At the PET-OMat-S (machine-learned potential) level, rhombohedral manganese metagermanate (space group R3c) (remark: not the ground state) shows an elastic constant C44 of 80.23 GPa, a Poisson's ratio (Voigt–Reuss–Hill average) of 0.270, a longitudinal acoustic velocity (polycrystalline average) of 7.131 km/s, a S-wave velocity of the polycrystalline material of 4.005 km/s and a Debye temperature from elastic constants of 608.3 K. In experiments on MnGeO3 (ilmenite structure, R-3), the longitudinal speed of sound is 6.96 km/s (polycrystal) and the transverse speed of sound is 3.61 km/s (polycrystal). In experiments on MnGeO3 (orthopyroxene (enstatite type), Pbca), the Debye temperature is 230 K (calorimetric, from heat capacity between 15.6 and 29 K).
At the PET-OMat-S (machine-learned potential) level, hexagonal ZrWC2 (space group P-6m2) (biaxially strained by -1% in the (0001) plane) shows a minimum optical phonon frequency ω_min at the Γ point (imaginary modes negative) of 144.6 1/cm.
According to r2SCAN, trigonal YLaAl2O6 (space group P-3m1) has a hole effective mass mh* harmonically averaged over directions of 1.773 mₑ.
At the WC level, cubic PbMoO3 (space group Pm-3m) (pressurized to 20 GPa) shows an electronic density of states near the Fermi level (within about 0.2 eV) of 0.361 states/eV per atom.
At the PBE level, CaNi4Al8 (space group I4/mmm) shows a lattice parameter along the a axis of 8.608 Å and a lattice constant c of 5.093 Å.
According to SCAN, trigonal K2PtC2 (space group P-3m1) (applied [11-20]–[1-100] shear of +1.8%) (remark: doubtful) has a hole effective mass mh* harmonically averaged over directions of 0.415 mₑ.
At the SevenNet-l3i5 (machine-learned potential) level, orthorhombic Fe4Co3Ni (space group Pmm2) shows an average volume per atom of 11.1 A^3/atom.
According to PBE, Li6CdZn (space group R-3m) (-1.2% biaxial strain in the (0001) plane) has an electronic density of states near the Fermi level (within about 0.2 eV) of 0.441 states/eV per atom.
At the MS2 level, hexagonal cadmium(II) bromide (space group P63mc) shows a theoretical smallest valence-to-conduction band gap at the same k-point of 3.366 eV. Measurements on CdBr2 (R-3m) find a band gap of 4.5 eV.
At the rVV10 level, NbReMo2S8 (space group P-6m2) (remark: without LO-TO splitting) shows a highest-frequency Γ mode without LO–TO splitting of 431 1/cm.
At the r2SCAN level, cubic Y4Bi3Sb (space group Pm-3m) (applied [110]–[001] shear of +4.5%) (remark: without LO-TO splitting) shows a highest-frequency Γ mode without LO–TO splitting of 152 1/cm.
According to PBE, orthorhombic Hf2VCN2 (space group Immm) ((001) in-plane biaxial strain of +2.4%, no out-of-plane cell relaxation) (remark: doubtful) has an avg. NN distance rNN of 2.248 Å, a shortest N–X distance (X in the first shell) of 2.248 Å and a longest N–neighbour distance in the first coordination sphere of 2.287 Å.
At the PBE level, orthorhombic Ni4S5F3 (space group Imm2) shows a formation enthalpy of -0.52 eV/atom.
According to LDA, orthorhombic BaCoF4 (space group Cmc21) ((001) in-plane biaxial strain of +1%, no out-of-plane cell relaxation) has a theoretical band gap Eg of 0.00 eV.
According to MACE-MPA-0 (machine-learned potential), InB4AsSb4 (space group R3m) has an incompressibility of 54 GPa.
At the PBEsol level, orthorhombic Ge2ZrSiO6 (space group Pmm2) shows an electron band mass of 0.38 mₑ.
According to revPBE, In3PAs2 (space group P63mc) (remark: doubtful: the gap is so narrow that the bands may be crossed or inverted) has a theoretical smallest valence-to-conduction band gap at the same k-point of 0.077 eV. Experiment gives In3PAs2 (alloy, F-43m) a band gap of 0.7 eV (0 K, transmission edge and photoluminescence).
At the LDA level, orthorhombic Nb2CN (space group Imma) (remark: doubtful: it includes the strain energy of another functional's geometry) shows a formation enthalpy of -1.14 eV/atom.
At the PBEsol level, cubic K2LiMnF6 (space group Fm-3m) shows a formation enthalpy of -2.75 eV/atom.
At the PBE level, a sheet of ZrSnSe4 (on the lattice of ZrTiSe4) shows an electronic density of states near the Fermi level (within about 0.2 eV) of 0.210 states/eV per atom.
At the BLYP level, tetragonal LiZnPSe4 (space group I-4) shows a hole effective mass mh* harmonically averaged over directions of 0.745 mₑ.
According to PBEsol, tetragonal MgZn2O3 (space group I-4m2) (biaxially strained by +0.5% in the (100) plane) has a theoretical smallest valence-to-conduction band gap at the same k-point of 1.342 eV. Measurements on MgZn2O3 (alloy, P63mc) find a band gap of 3.99 eV (film, optical transmission).
According to r2SCAN, monoclinic Ga5AlN5As (space group Cm) has a theoretical band gap Eg of 0.00 eV.
According to PBEsol, rhombohedral manganese monosulfide (space group R-3m) (biaxially strained by +3.6% in the (0001) plane) has a hole effective mass mh* harmonically averaged over directions of 0.241 mₑ, a highest spin moment of any atom of 3.994 μ_B and a mean biaxial stress (tension positive) of 4.841 GPa. In experiments on unstrained MnS (α, Fm-3m), the ordered moment is 5 μB (for Mn, low temperature, neutron diffraction).
At the SevenNet-0 (machine-learned potential) level, hexagonal NaFeSn (space group P63/mmc) (remark: not the ground state) shows an elastic constant C44 of 11.79 GPa, a Poisson's ratio (Voigt–Reuss–Hill average) of 0.305, a longitudinal acoustic velocity (polycrystalline average) of 3.581 km/s, a S-wave velocity of the polycrystalline material of 1.898 km/s and a Debye temperature from elastic constants of 232.0 K.
According to PET-OMat-S (machine-learned potential), tetragonal IrRh2Al (space group P4/mmm) has a formation enthalpy of -0.42 eV/atom.
At the HSE06 level, triclinic YTaBr7Cl (space group P1) (biaxially strained by -1.2% in the (100) plane) shows a theoretical smallest valence-to-conduction band gap at the same k-point of 2.528 eV.
At the PBE level, orthorhombic AuAgCd2Pb2 (space group F222) shows a volumetric mass density of 10.69 g cm⁻³, an avg. NN distance rNN of 2.982 Å, a lattice parameter along the a axis of 5.650 Å, a lattice parameter b of 10.14 Å, a lattice constant c of 10.24 Å and an average of the 10 shortest interatomic distances from the Ag site of 3.013 Å.
According to PBE, tetragonal lead zirconate titanate 50/50 (space group P4mm) (uniaxial [110] strain of +1%, laterally clamped) (remark: doubtful) has a shortest Zr–X distance (X in the first shell) of 1.956 Å.
At the r2SCAN level, orthorhombic Ni3Pd3Sn2 (space group Pmm2) (constrained to the Ni3Cu3Sn2 lattice) shows an electronic density of states near the Fermi level (within about 0.2 eV) of 0.444 states/eV per atom.
At the PBE level, 2H-carborundum (biaxially strained by +1% in the (0001) plane) shows a theoretical smallest valence-to-conduction band gap at the same k-point of 3.823 eV. Measurements on unstrained SiC (3C, F-43m) find a smallest direct gap of 6.0 eV (298 K).
At the GW (G₀W₀@LDA) level, trigonal HfSSe (space group P3m1) (applied [0001]–[1-100] shear of +3%) shows a theoretical band gap Eg of 1.08 eV.